Calculated properties

[DFT (PBEsol)] TiLi₂O₃ (010) (space group #71), 5.9 Å film: electron affinity = 3.8 eV
[DFT (PBE)] wurtzite GaN (space group P63mc), (10-10) surface, 8.3 Å film: electron affinity = 3.8 eV; vs measured: electron affinity = 4.06 eV ((10-10) face, scanning tunnelling spectroscopy in vacuum)
[PBE+D3] hexagonal CdTe (101̄0), 16.2 Å film: electron affinity = 4.2 eV; vs measured: CdTe (F-43m): electron affinity = 4.4 eV (approximate value)
[DFT (PBEsol)] diamond cubic Sn (111), 7.5 Å film, hydrogen-capped: electron affinity = 4.4 eV
[HSE06@PBE] Pb₂TeS (110) (space group #123), 6.3 Å film: electron affinity = 3.4 eV
[DFT (PBEsol)] Sb₂S₂BrI, freestanding sheet: electron affinity = 3.9 eV
[LAK] SnSiO4 (space group Cmmm), (010) surface, 9.7 Å film: electron affinity = 5.3 eV
[LAK] KSbS₂ (001) (space group #15), 5.8 Å film: electron affinity = 3.2 eV
[DFT (PBEsol)] MgGeN₂ (112̄0) (space group #156), 12.8 Å film: electron affinity = 4.0 eV
[DFT (PBEsol)] polar orthorhombic HfO₂ (100) (space group #29), 7.8 Å film: electron affinity = 3.2 eV; vs measured: HfO2 (phase not stated): electron affinity = 2.7 eV
[PBE0@PBE] In3Se2S (space group Cm), sheet, 1 layer: electron affinity = 3.8 eV
[DFT-LDA] Ga₂SeS (space group #156), freestanding sheet, 3 layers (remark: doubtful): electron affinity = 4.2 eV
[DFT (PBE)] Al₂AsSb (112̄0) (space group #160), 10.6 Å film: electron affinity = 4.4 eV
[HSE06 hybrid DFT] In2GaAl3P3As3 (space group Cm), (010) surface, 18.2 Å film: electron affinity = 3.9 eV
[DFT-LDA] Sn₂GeSe₆ (space group #148), freestanding sheet, 1 layer: electron affinity = 5.7 eV
[DFT (PBE)] Sc₄YN₅ (100) (space group #12), 9.4 Å film: electron affinity = 3.1 eV
[r2SCAN meta-GGA] chalcopyrite SnCdAs₂ (110), 8.6 Å film: electron affinity = 4.3 eV; vs measured: SnCdAs2 (I-42d): electron affinity = 4.9 eV
[WC] Ba₂Te₃ (110) (space group #109), 9.4 Å film: electron affinity = 3.5 eV
[DFT (PBEsol)] SnSi2CGe2 (space group P3m1), (11-20) surface, 3.8 Å film: electron affinity = 4.4 eV
[DFT (PBEsol)] InAgTe₂ (112̄0) (space group #160), 4.7 Å film: electron affinity = 3.9 eV
[HSE03] GaScN₂ (112̄0) (space group #156), 5.0 Å film: electron affinity = 2.6 eV
[DFT (PBE)] SnGeN₂ (010) (space group #46), 11.7 Å film: electron affinity = 3.8 eV
[DFT (PBEsol)] GaAlN₂ (112̄0) (space group #156), 6.3 Å film: electron affinity = 3.6 eV
[r2SCAN meta-GGA] 1T-HfSe₂, freestanding sheet, 4 layers: electron affinity = 5.1 eV